Calculated properties

crystal; space group; case; functional; remark; volume [Å³/atom]; experiment
NbWCN; Pmma; -; PET-OMAD-S (machine-learned potential); -; 10; -
SrCaHfIrO₆; I4̄; -; DFT-PBEsol; -; 12; -
ZrSi5N8; I-4; -; GFN1-xTB (tight binding); -; 11; -
KNbSe2; P63/mmc; -2% biaxial strain in the (0001) plane; DFT-PBEsol; -; 21; unstrained KNbSe2 (P63/mmc): volume 22.34 Å³/atom (diffraction)
Hf₂TiSiO₈; I4̄m2; -; PBE+U; -; 12; -
Ca₂SnO₄; Pbam; ε_[001] = -1.5%, uniaxial; DFT-PBE; -; 13; unstrained Ca2SnO4 (Pbam): volume 13.02 Å³/atom (diffraction)
rhombohedral Sb; R-3m; +2% biaxial strain in the (0001) plane; SevenNet-0 (machine-learned potential); -; 33; unstrained Sb (R-3m): volume 29.99 Å³/atom (78 K, diffraction)
GdTiB3C; Pbam; -; PBE+U; -; 10; -
H₂O; P4₂nm; ε_[001] = +2.4%, uniaxial; DFT (LDA); -; 5; unstrained H2O (R-3): volume 8.32 Å³/atom (diffraction)
VCrN2; Pmm2; -; DFT-PBEsol; -; 8; -
ordered Sr₀.₅Ca₀.₅Ni₂As₂; C2/m; ε_[100] = +3%, uniaxial; SevenNet-0 (machine-learned potential); -; 17; -
GaScAl₂O₆; R3; -2% (0001) biaxial strain; PET-MAD-S 1.6 (machine-learned potential); -; 9; -
NiCu3; Pm-3m; -; DFT-r2SCAN; -; 11; -
VCo₂NiSi₂; Pmn2₁; -; DFT-PBE; -; 12; -
MgGa2SiO6; P-6m2; -; DFT-PBE; -; 10; -
BiLaO3; R3c; -; MACE-MPA-0 (machine-learned potential); -; 18; -
Hf₂RuNi; P4/mmm; -; DFT-PBE; -; 17; -
W₂Ti; I4/mmm; -; DFT-PBE; -; 16; -
Cs₂Pt₃S₂Se₂; Fmm2; -2% (001) biaxial strain; DFT-PBEsol; -; 27; -
hcp Fe; P6₃/mmc; -; PET-OMat-S (machine-learned potential); -; 10; Fe (Im-3m): volume 11.64 Å³/atom (10 K, diffraction)
InGaSe₃; R32; -; MACE-MPA-0 (machine-learned potential); -; 24; -
ZrLi; Pm3̄m; -; SCAN; -; 19; -
cubic Laves phase HfNi₂; -; -; DFT-r2SCAN; -; 13; volume 13.72 Å³/atom (diffraction)
AsNiO₃; R3̄c; -; revPBE; not the ground state; 11; -
In₂Cu; Fm3̄m; ε_[001] = +1.6%, uniaxial; DFT-PBEsol; -; 21; -
W₂MoReSe₈; P3m1; -; PBE+D3(BJ); -; 20; -
TaSiCSn; Pmm2; -; DFT-r2SCAN; -; 17; -
In₂GaP₃; Imm2; ε_[001] = -0.8%, uniaxial; PET-OMat-S (machine-learned potential); -; 24; -
ordered Ge₀.₅Sn₀.₅Se₀.₅Te₀.₅; P6̄m2; -; DFT (LDA); -; 31; -
Sn₂WReS₈; Pmm2; -; PET-OMat-S (machine-learned potential); doubtful: the cells may differ in a second way, such as a distortion that only some of them made, so their differences needn't come from the stated change; 21; -
HoRe₂Fe₁₀; Immm; -; DFT-PBE; -; 13; -
PbSiCSe; R3m; 2 GPa; DFT-PBE; -; 23; -